{"compound": "BaCN₂", "space_group": "R-3m", "method": "DFT-r2SCAN", "high-frequency dielectric constant": 3.10, "ionic contribution to the dielectric constant": 5.72, "index of refraction (n)": 1.76, "birefringence δ": 0.386, "sub-bandgap reflectance": 0.076, "electronic polarizability [Å³ per formula unit]": 8.04}
{"compound": "CaAg₂TiF₈", "space_group": "P2/m", "method": "DFT-HSE06", "high-frequency dielectric constant": 2.45, "index of refraction (n)": 1.57, "birefringence δ": 0.079, "sub-bandgap reflectance": 0.049, "electronic polarizability [Å³ per formula unit]": 14.1}
{"compound": "C10H10LiNO3", "space_group": "C2", "method": "r²SCAN and r²SCAN+rVV10", "high-frequency dielectric constant": 2.90, "ionic contribution to the dielectric constant": 0.83, "index of refraction (n)": 1.70, "birefringence δ": 0.235, "sub-bandgap reflectance": 0.068, "electronic polarizability [Å³ per formula unit]": 21.0}
{"compound": "Sr4Ti3O10", "space_group": "I4/mmm", "method": "DFT-r2SCAN", "high-frequency dielectric constant": 5.10, "index of refraction (n)": 2.26, "birefringence δ": 0.039, "sub-bandgap reflectance": 0.149, "electronic polarizability [Å³ per formula unit]": 29.6, "frequency of the highest polar LO mode [1/cm]": 750, "experiment": "electronic permittivity = 4.7 (powder, infrared reflectivity fit)"}
{"compound": "K₃NiO₂", "space_group": "P4₂/mnm", "method": "r²SCAN and HSE06", "high-frequency dielectric constant": 3.02, "index of refraction (n)": 1.74, "birefringence δ": 0.043, "sub-bandgap reflectance": 0.073, "electronic polarizability [Å³ per formula unit]": 12.1, "frequency of the highest polar LO mode [1/cm]": 732}
{"compound": "CsVMo₂O₈", "space_group": "P-3m1", "method": "DFT-HSE06", "high-frequency dielectric constant": 3.20, "index of refraction (n)": 1.79, "birefringence δ": 0.121, "sub-bandgap reflectance": 0.080, "electronic polarizability [Å³ per formula unit]": 23.0}
{"compound": "ZnGaAlO4", "space_group": "Imma", "method": "DFT-r2SCAN", "high-frequency dielectric constant": 3.53, "ionic contribution to the dielectric constant": 6.06, "index of refraction (n)": 1.88, "birefringence δ": 0.033, "sub-bandgap reflectance": 0.093, "electronic polarizability [Å³ per formula unit]": 7.54}
{"compound": "Sm₃NiAlS₇", "space_group": "P6₃", "method": "DFT-HSE06", "high-frequency dielectric constant": 6.38, "index of refraction (n)": 2.53, "birefringence δ": 0.027, "sub-bandgap reflectance": 0.187, "electronic polarizability [Å³ per formula unit]": 38.9}